Q: What does r²SCAN give for the (20$\bar{2}$3) facet of tantalum hemicarbide (Ta$_{2}$C) (P6$_{3}$/mmc)?
A: The surface energy is 2.8 J/m^2.

Q: What does r²SCAN+rVV10 give for Ge$_{3}$Ir$_{2}$Te$_{3}$ (R$\bar{3}$)?
A: The volume per atom is 23 Å³/atom.

Q: What does r²SCAN give for a MoZr$_{2}$Si$_{2}$(111) slab (P4/mbm)?
A: The surface energy is 2.3 J/m^2.

Task: estimate the r²SCAN result for SnZr$_{4}$S$_{8}$ (R$\bar{3}$m).
Answer: total magnetic moment per atom 0.0 Bohr magnetons per atom

Q: What does r²SCAN+rVV10 give for Al$_{2}$GaIr$_{4}$RbGe (I4mm)?
A: The K$_{0}$ is 53 GPa.

Task: estimate the r²SCAN result for MgWO$_{4}$·H$_{2}$O (P$\bar{1}$).
Answer: volume per atom 12 Å³/atom

Q: What does r²SCAN give for aluminum (Al) (Pm)?
A: The formation enthalpy is 0.1 eV per atom.

Task: estimate the r²SCAN result for AlCuMgLi (F$\bar{4}$3m).
Answer: total magnetic moment per atom 0.0 Bohr magnetons per atom

Task: estimate the r²SCAN result for an IrAl$_{4}$F$_{15}$(11$\bar{2}$0) slab (R$\bar{3}$c).
Answer: valence band maximum below the vacuum level 8.0 eV

Q: What does PBEsol give for NiY$_{3}$Sb$_{3}$ (P4/nmm)?
A: The total magnetic moment per atom is 0.0 Bohr magnetons per atom.

Task: estimate the r²SCAN result for zinc-blende BeS (F-43m).
Answer: density 2.36 g/cc, energy relative to the most stable decomposition products -1222 meV per atom and atomisation energy per atom 4.60 eV per atom
Experiment gives it a density of 2.36 g/cm³ (cubic, 298 K) and a cohesive energy of 824 kJ/mol (heats of formation).

Task: estimate the HSE06 result for gallium(III) sulfide (Ga$_{2}$S$_{3}$) (I4$_{1}$md).
Answer: calculated bandgap 3.7 eV
Experimentally, Ga2S3 (monoclinic, Cc) has a band gap of 3.05 eV (single crystal, 300 K, thermoreflectance).